DFT results

La3IrNi2Sn3 in P-62m, (10-10) surface, 6.4 Å film
functional: r2SCAN+rVV10
WF: 2.66 eV

ZrPtZnIn in F-43m, (110) surface, 4.6 Å film
functional: HSE06
WF: 4.35 eV

Ir2Co2NiAl5, (110) thin film, thickness ≈ 8 Å, indexed as {101} in the underlying tetragonal cell
functional: PBEsol+SOC
WF: 4.48 eV

AuCu8, (101) thin film, approximately 10 Å thick, {311} in cubic notation
functional: PBEsol
WF: 4.60 eV

Ti4SnBiN2(11-20) surface in P-6m2, 4.8-Å-thick slab
functional: HSE06
remark: doubtful: the k-mesh, or the interpolation on it, may be too coarse
WF: 3.77 eV

BaPt2Zn4(100) surface in P4_2/mnm, 11.8-Å-thick slab
functional: PBEsol
WF: 3.94 eV

HfZrSnSe6, Bi substituting for Zr in a sheet, 1 in 4
functional: r²SCAN
WF: 6.28 eV

Cs2NbBr2I4(110) surface in C2/m, 20.4-Å-thick slab
functional: r²SCAN
WF: 3.79 eV

Hf2RhZn in P4/mmm, (110) surface, 9.3 Å film
functional: r2SCAN+rVV10+SOC
WF: 4.34 eV

YbAu2Si2, (100) thin film, ~11 Å thick
functional: PBEsol
WF: 4.44 eV

LaFeSi2 in Cmcm, (100) surface, 10.3 Å film
functional: r²SCAN
WF: 3.63 eV

Co2AgCu(100) surface in I4/mmm, 5.3-Å-thick slab
functional: vdW-DF
WF: 4.21 eV

NbW2Mo(110) surface in Fm-3m, 9.0-Å-thick slab
functional: PBEsol
WF: 4.69 eV

Mo3IrPt2 in P2/m, (100) surface, 4.9 Å film
functional: v2-sregTM
WF: 5.18 eV

Nb5S4 in I4/m, (101) surface, 6.2 Å film
functional: r2SCAN+SOC
WF: 3.70 eV

GeS in P3m1, two-dimensional crystal, 5 monolayers
functional: LDA
remark: doubtful
WF: 5.70 eV
measured: GeS (Pnma): work function 5.32 eV (photoemission)

MgGa12(001) surface in Im-3, 11.6-Å-thick slab
functional: PBEsol
WF: 4.25 eV

SrZrPt2, (110) thin film, thickness ≈ 10 Å, indices referred to the ordered cell, Ca substituted for the outermost Sr
functional: HSE06
WF: 3.30 eV

CaMnSb2 in P4/nmm, (100) surface, 8.6 Å film
functional: HSE06
remark: not the ground state; doubtful
WF: 3.95 eV

TiWB2(010) surface in Pmc2_1, 4.5-Å-thick slab
functional: r²SCAN
WF: 4.44 eV

Mg3La3PdIn2, (10-10) thin film, thickness ≈ 13 Å, indices referred to the ordered cell, Ga substituted for the outermost In
functional: HSE06
WF: 2.83 eV

CeRuSn(001) surface in C2/m, 14.4-Å-thick slab
functional: N12
WF: 3.73 eV

TaCo2Ni, (100) thin film, ca. 9 Å thick, outermost cobalt exchanged for iridium
functional: PBEsol
WF: 4.84 eV

Pt7Cu5 in C2/m, (010) surface, 4.0 Å film
functional: PBEsol
WF: 5.13 eV

HfNbAg in P4/nmm, (100) surface, 5.1 Å film
functional: HSE06
WF: 3.63 eV

CaRhSi(100) surface in P4/nmm, 6.1-Å-thick slab
functional: HSE06
WF: 3.59 eV

Y3Cu4Zn2(110) surface in C2/m, 3.9-Å-thick slab
functional: PBEsol
WF: 3.06 eV

Sc5S2(100) surface in C2/c, 14.5-Å-thick slab
functional: r2SCAN+D3(BJ)
WF: 3.47 eV

Ru5Co(10-10) surface in R32, 8.0-Å-thick slab
functional: HSE06
WF: 4.30 eV

Sc2InS in R-3m, (11-20) surface, 5.3 Å film
functional: HSE06
WF: 3.25 eV

ZrNbO4(001) surface in C2/m, 6.4-Å-thick slab
functional: r2SCAN+D3(BJ)
remark: doubtful: a missing or small moment may come from starting with too little spin, or none
WF: 2.05 eV

VAu in P21/m, (010) surface, 8.2 Å film
functional: HSEsol+SOC
WF: 4.27 eV